First-principles data

cubic BaTiO3 (Pm-3m)
functional: GLLB-SC
average electron effective mass: 0.74 m₀
expt.: BaTiO3 (phase not stated): electron mass = 10 m_e (smallest effective mass, slightly oxygen-deficient)

NaScTe₂ (I4/mcm, tetragonal), P = 1 GPa
functional: r²SCAN
average electron effective mass: 0.68 m₀

2H-SeZn, (0001) plane strained biaxially by +1.5%, remaining dimensions unchanged
functional: GGA-PBEsol
average electron effective mass: 0.09 m₀
expt.: unstrained SeZn (F-43m): electron mass = 0.16 m_e (zone-centre band edge, estimated for 0 K)

wurtzite SZn, uniaxially strained by +3% along [11̄00]
functional: GGA-PBEsol
average electron effective mass: 0.17 m₀
expt.: unstrained SZn (P63mc): electron mass = 0.28 m_e (experimental value quoted from Madelung's 1992 compilation)